Computed values

ScB5P6 [Amm2] by rev-vdW-DF2 => E_f 0.16 eV atom⁻¹
ordered Hg0.5Zn0.5S [P63mc] by DFT-PBEsol => Debye temperature from elastic wave velocities 227.7 K
Al7BN8 [P3m1] by LAK (remark: doubtful: it includes the strain energy of another functional's geometry) => E_f -1.44 eV atom⁻¹
AlN5Y4 [I4/mmm], in the unit cell of Sc4AlN5 by SevenNet-0 (machine-learned potential) => min. optical phonon freq. at Γ (imag. as negative) -271.9 1/cm
CoNi2Cu [C2/m], +1% biaxial strain in the (001) plane by DFT (LDA) => N(E) within ~0.2 eV of EF 1.119 states/eV per atom, average Fermi velocity 2.506 10⁵ m/s, spin polarization P close to the Fermi level -67.95 %, max. atomic spin moment ms 1.571 μ_B
Mg2Cd3SeTe4 [Cm], -1.5% uniaxial strain along [010] by DFT-PBE => direction-averaged hole mass mh (harmonic mean) 0.484 m_e, ΔE vs. the undeformed cell 1.014 meV atom⁻¹, σ_uniaxial (tensile > 0) -0.595 GPa
AsLiSe2 [P4/mmm] by DFT-PBEsol => average Fermi velocity 3.487 10⁵ m/s, ΔE relative to Cc 71.03 meV atom⁻¹
HfZrSe2Te2 [P-3m1], -1.5% biaxial strain in the (0001) plane by r²SCAN+D3(BJ) => unit cell dimension a 3.806 Å, c lattice constant 13.06 Å, calculated density 6.922 g/cm^3, ⟨dNN⟩ 2.774 Å, shortest Te–neighbor distance in the first coordination shell 2.851 Å, d_max from Te to its first coordination shell 2.851 Å
ordered GaP0.25As0.75 [P3m1] by DFT-PBEsol => electron effective mass m* 0.09 m_e [experiment: GaP0.25As0.75 (alloy, F-43m): electron mass 0.15 m_e (5.7e+18 carriers per cm³, 300 K, n-type, reflectivity and Faraday rotation)]
wurtzite BP [P63mc] by DFT-PBE => electron effective mass m* 0.35 m_e [experiment: BP (zincblende, F-43m): electron mass 0.67 m_e (300 K)]
ordered CdSn0.5Ge0.5O3 [R3] by DFT-PBEsol => electron effective mass m* 0.14 m_e
AsCs2I6K [Fm-3m] by DFT-PBE (remark: doubtful) => direction-averaged hole mass mh (harmonic mean) 1.261 m_e
AgCoMo6 [Pm-3], +1.6% biaxial strain parallel to (001) by DFT-PBEsol => V/N 15.1 Å³/atom
A15 AuZr3 by DFT (r2SCAN) => N(E) within ~0.2 eV of EF 0.895 states/eV per atom
OSn [Pmn21], +2% axial strain in the [001] direction by PBE+D3(BJ) => unit cell dimension a 3.338 Å, cell parameter along the b axis 5.683 Å, calculated density 5.910 g/cm^3, ⟨dNN⟩ 2.147 Å, shortest O–neighbor distance in the first coordination shell 2.147 Å, d_max from O to its first coordination shell 2.158 Å [experiment: unstrained OSn (tetragonal, P4/nmm): density 6.45 g/cm³ (298 K)]
CsCl-type AgI [Pm-3m] by DFT (LDA) (remark: doubtful: it includes the strain energy of another functional's geometry) => ΔE relative to P63mc 409.1 meV atom⁻¹
BaNiOSe [Cmcm], -1% uniaxial strain along [100] by DFT-PBE => V/N 20.4 Å³/atom
HfZr2SiO8 [C2/m], -3% uniaxial strain along [100] by PET-OMat-S+D3(BJ) (machine-learned potential) => V/N 11.3 Å³/atom
hexagonal La2O3 by rSCAN (remark: doubtful) => direction-averaged hole mass mh (harmonic mean) 1.563 m_e
marcasite-type P2Ru by DFT-PBEsol => d_max from Ru to its first coordination shell 2.362 Å
Ag2In [Cm], +1.2% biaxial strain parallel to (001) by DFT (LDA) => V/N 18.1 Å³/atom
HfSiC2 [P3m1] by DFT-PBE (remark: doubtful) => direction-averaged hole mass mh (harmonic mean) 1.380 m_e
AlB3N4 [Imm2] by PET-OMat-S+D3(BJ) (machine-learned potential) => E_f -0.89 eV atom⁻¹
AgLi3 [Fm-3m], +0.8% biaxial strain parallel to (001) by DFT (r2SCAN) => N(E) within ~0.2 eV of EF 0.342 states/eV per atom, average Fermi velocity 8.294 10⁵ m/s, ΔE vs. the undeformed cell 0.096 meV atom⁻¹, average in-plane stress (tensile positive) 0.103 GPa
Bi2Te3, nanosheet by DFT-PBE => unit cell dimension a 4.431 Å, ⟨dNN⟩ 3.122 Å, distance between the outermost atomic planes 7.563 Å
niccolite (AsNi) by WC => N(E) within ~0.2 eV of EF 0.575 states/eV per atom, average Fermi velocity 5.399 10⁵ m/s
K3SbS4 [Cmc21], +1% biaxial strain in the (001) plane by DFT (LDA) => electron effective mass m* 0.46 m_e
B1 CdS by DFT (r2SCAN) => Poisson's ratio (Voigt–Reuss–Hill average) 0.307, polycrystalline longitudinal sound velocity 4.731 km s⁻¹, speed of sound (shear waves, polycrystal) 2.495 km s⁻¹, Debye temperature from elastic wave velocities 304.2 K [experiment: CdS (P63mc): longitudinal speed of sound 4.47 km/s; CdS (hexagonal, P63mc): Poisson's ratio 0.38 (polycrystal, 293 K); CdS (wurtzite, P63mc): transverse speed of sound 1.84 km/s, Debye temperature 219 K (0 K)]
GeO2 [Pccn] by HSE06@PBE => calculated minimum direct band gap 5.199 eV [experiment: GeO2 (rutile, P42/mnm): band gap 4.68 eV (10 K, optical absorption)]
Co [Fd-3m] by DFT (LDA) => V/N 10.5 Å³/atom [experiment: Co (Fm-3m): volume 11.13 Å³/atom (diffraction)]
SSeZr, nanosheet by DFT (LDA) => conduction band minimum below the vacuum level 5.50 eV
Si2YZn2 [P-3m1] by DFT-PBEsol => V/N 18.8 Å³/atom